Simulation summary

Formula  Space group  System  Functional  Remark  Result  experimental value
Zr2NiGe2  C2/m  -  r2SCAN meta-GGA  -  net magnetic moment μ 0.00 Bohr magnetons per atom  -
Ta2AsS10  P2_12_12  -  HSE06 hybrid DFT  or more  HSE06 hole effective mass along the heaviest direction 50 m_e  -
coesite (SiO2)  C2/c  -  r2SCAN+rVV10  -  rigidity modulus 62 GPa; elastic modulus (E) 156 GPa  shear modulus 61.6 GPa (coesite, 298 K, Voigt-Reuss-Hill average), Young's modulus 157.06 GPa (coesite, 298 K, isotropic aggregate average from single-crystal elastic constants)
Al5As3Se3  Cm  carriers: both  a thermal average over PBEsol's bands (fitted to HSE06's)  -  electron conductivity effective mass (HSE06) 0.382 m_e  -
Zr2Pd2Au  Cmcm  -  Ziman's formula (on r2SCAN's electron-phonon coupling, with PBEsol's spin-orbit correction)  -  relative increase in electron-phonon resistivity with temperature at 300 K in r²SCAN (spin-orbit correction included, if any) 0.348 % per K  -
Rh3Cu2Sb  P-62m  -  r2SCAN meta-GGA  -  volumetric mass density 10.96 g/cm³; ΔE vs. competing phases 106 meV per atom; cohesive energy of the solid 4.55 eV/atom; density of states at the Fermi energy 0.55 per eV per atom  -
CuAlTe2  I-42d  -  HSE06 hybrid DFT  -  theoretical E_gap 2.22 eV  band gap 2.06 eV (approximate)
Ba2TiS4  Pnma  -  r2SCAN meta-GGA  -  net magnetic moment μ 0.00 Bohr magnetons per atom  -
AgZnGaTe3  C2221  (310) surface  r2SCAN meta-GGA  -  surface energy 0.29 J/m^2  -
ordered PdIn0.5Al0.5  P4/mmm  -  r2SCAN meta-GGA  -  electron mean free path–resistivity product λρ_0 9.7 10⁻¹⁶ Ω m²; (ρλ)_min (best transport axis) 8.9 10⁻¹⁶ Ω m²; worst-axis ρλ product 12.0 10⁻¹⁶ Ω m²; current spin polarization (I_maj − I_min)/(I_maj + I_min) 0.00 %  -
Zn3Ga2Se6  R3  -  HSE06 hybrid DFT  -  HSE06 Fermi surface complexity factor for electrons 0.9; effective mass m* of electrons along the axis of smallest mass from the HSE06 hybrid functional 0.17 m_e; HSE06 electron effective mass along the heaviest direction 0.20 m_e; smallest HSE06-calculated vertical energy difference between the electron band and the next band near the CB edge 0.91 eV; assured HSE06 conduction-band complexity factor 0.9; assured HSE06 electron DOS effective mass 0.18 m_e  -
RbTl2Sn2(001) slab  I4/mmm  -  r2SCAN+rVV10  -  surface energy 0.54 J/m^2  -
Na2Cu2HfS4  C2/m  -  r2SCAN+rVV10  -  net magnetic moment μ 0.00 Bohr magnetons per atom  -
BaSr2Sn3O9  C2  -  r2SCAN+rVV10  -  net magnetic moment μ 0.00 Bohr magnetons per atom  -
Cd2Zn2Te3Se  C2  -  strained cells' stresses (r2SCAN+rVV10)  -  longitudinal modulus used as AMSET input 76 GPa  -
Li2MgTiO4  I-4m2  -  r2SCAN+rVV10  -  net magnetic moment μ 0.00 Bohr magnetons per atom  -
Sc2(CN2)3  R-3c  -  the Bethe-Salpeter equation for an X-ray absorption spectrum (on r2SCAN's bands)  -  Bethe–Salpeter N 1s photoabsorption cross section at the lowest-energy peak 2.57 Mb  -
Cs2GeI2Cl4  I4/mmm  -  r2SCAN meta-GGA  -  rigidity modulus 6 GPa; elastic modulus (E) 15 GPa  -
Cd2Ge2As3P  C2  -  HSE06 hybrid DFT  -  theoretical E_gap 0.74 eV  -
Ta2Pt3S8  Pbam  -  r2SCAN+rVV10  -  rigidity modulus 28 GPa; elastic modulus (E) 69 GPa  -
Na2MgTe2  Ibam  (010) surface  r2SCAN+rVV10  -  surface energy 0.28 J/m^2  -
CuTi2O2(PO4)2  P2_1/c  -  r2SCAN+U  -  bulk elastic modulus 99 GPa  -
Tm2Zn17  R-3m  -  r2SCAN meta-GGA  -  volumetric mass density 8.30 g/cm³; ΔE vs. competing phases -26 meV per atom; density of states at the Fermi energy 0.21 per eV per atom  -
YPt2Sn  P6_3/mmc  -  r2SCAN meta-GGA  -  V/N 20.2 A^3/atom  -
BaAgIn4  Cmcm  -  r2SCAN meta-GGA  -  net magnetic moment μ 0.00 Bohr magnetons per atom  -
cubic BaSnO3  Pm-3m  -  HSE06 hybrid DFT  -  net magnetic moment μ 0.00 Bohr magnetons per atom  -
ordered In0.75Al0.25P  P-43m  start: r²SCAN  GW (G0W0@r2SCAN)  -  theoretical E_gap 2.12 eV  In0.75Al0.25P (alloy, P63mc): band gap 2.05 eV (nanostructure, 300 K, cathodoluminescence)
ordered Cd0.75Zn0.25Te  I-42m  -  B3LYP  -  theoretical min. direct gap 1.57 eV; bandgap calculated with spin–orbit coupling (SOC) 1.26 eV; volumetric mass density 5.34 g/cm³; ΔE vs. competing phases 4 meV per atom  -
HoCd2  P6/mmm  -  r2SCAN meta-GGA  -  V/N 23.8 A^3/atom  -
MgGeSb2  I-42d  -  perturbation theory (r2SCAN)  -  ε_inf specified in the AMSET settings 13.0  -
Ca4TiSn3Si4O20  P-1  -  HSE06 hybrid DFT  -  V/N 12.1 A^3/atom  -
La3Ni2B2N3  I4/mmm  -  phonons alone in r2SCAN, at 300 K  -  r2SCAN electron mean free path at 300 K 5.7 nm  -